{"formula": "NiV2S5", "sg": "Cmcm", "xc": "r2SCAN+rVV10", "volume [Å³ per atom]": 18}
{"formula": "PrTi2Al20", "sg": "Fd-3m", "experiment": "volume 17.35 Å³/atom (298 K, diffraction)", "xc": "r2SCAN", "volume [Å³ per atom]": 17}
{"formula": "Mo2Ru5GaB2", "sg": "P4/mbm", "xc": "r2SCAN", "volume [Å³ per atom]": 12}
{"formula": "Zr3Co5B2", "sg": "P4/mbm", "xc": "r2SCAN", "volume [Å³ per atom]": 12}
{"formula": "Zr4PN2", "sg": "Cmcm", "xc": "r2SCAN", "volume [Å³ per atom]": 15}
{"formula": "FeRh4IrPt2", "sg": "P2/m", "xc": "r2SCAN", "volume [Å³ per atom]": 14}
{"formula": "Mn3Co4Si", "sg": "I4/mmm", "xc": "r2SCAN", "volume [Å³ per atom]": 11}
{"formula": "Na2UPuSe4", "sg": "P2/m", "xc": "r2SCAN+rVV10", "volume [Å³ per atom]": 26}
{"formula": "LiSc2Mg5", "sg": "I4/mmm", "xc": "r2SCAN", "volume [Å³ per atom]": 23}
{"formula": "BaRuOF4", "sg": "Pbcm", "xc": "r2SCAN", "volume [Å³ per atom]": 14}
{"formula": "CrFeNi2", "sg": "P4/mmm", "xc": "r2SCAN", "volume [Å³ per atom]": 11}
{"formula": "LiFe4(PO4)4", "sg": "C2", "xc": "r2SCAN+U", "volume [Å³ per atom]": 11}